DFT results

We ran PBE+U on LiAgCrF6 (P-31c) and found that its lattice constant a is 5.462 Å and its lattice constant c is 8.892 Å.
We ran DFT (LDA) on diamond (carbon) (biaxially strained by +1% in the (001) plane) and found that its wavenumber of the lowest-lying optical phonon at the Brillouin zone centre (negative if imaginary) is 1312 cm-1.
When Na$_2$TeCl$_3$Br$_3$ (R3m, rhombohedral) is calculated with DFT-PBE, the m$_h$* (harmonic average over directions) is 1.704 m_e.
When antifluorite Rb2Se (Fm-3m) is calculated with DFT-r2SCAN, the wavenumber of the lowest-lying optical phonon at the Brillouin zone centre (negative if imaginary) is 76.64 cm-1.
When Mn$_4$Bi$_3$As (P$\bar{6}$m2, hexagonal) is calculated with MACE-MPA-0 (machine-learned potential), the wavenumber of the lowest-lying optical phonon at the Brillouin zone centre (negative if imaginary) is 53.49 cm-1.
When Nb$_2$Cr$_2$CN (P4mm, tetragonal) ([100] axis strained uniaxially by -3%) is calculated with PET-OMAD-S (machine-learned potential), the average volume per atom is 11.0 Å³ per atom.
We ran DFT-PBE on SiIn (P6$_3$mc, hexagonal) (remark: doubtful: it includes the strain energy of another functional's geometry) and found that its ΔE relative to I$\bar{4}$m2 is 54.84 meV/atom.
We ran PET-OMAD-S (machine-learned potential) on SrPbTi$_2$O$_6$ (P4/mmm, tetragonal) (biaxially strained by -2.4% in the (001) plane) and found that its strain energy is 16.04 meV/atom and its half-trace of the in-plane stress tensor (compression negative) is -9.458 GPa.
When CrTiVN3 (P3m1) is calculated with PET-OMat-S (machine-learned potential), the wavenumber of the lowest-lying optical phonon at the Brillouin zone centre (negative if imaginary) is 97.71 cm-1.
We ran PET-OMat-S (machine-learned potential) on In$_5$Al$_3$N$_8$ (P3m1, trigonal) (biaxially strained by -1.6% in the (0001) plane) and found that its average volume per atom is 13.6 Å³ per atom.
When Al$_3$AsSb$_2$ (P3m1, trigonal) is calculated with revTPSS, the m$_h$* (harmonic average over directions) is 0.212 m_e.
We ran DFT-PBE on K$_2$As$_2$SnS$_6$ (P$\bar{3}$, trigonal) ([11$\bar{2}$0] axis strained uniaxially by -0.75%) and found that its average volume per atom is 27.0 Å³ per atom. When unstrained K2As2SnS6 (P-3) is measured, the volume is 25.59 Å³/atom (293 K, diffraction).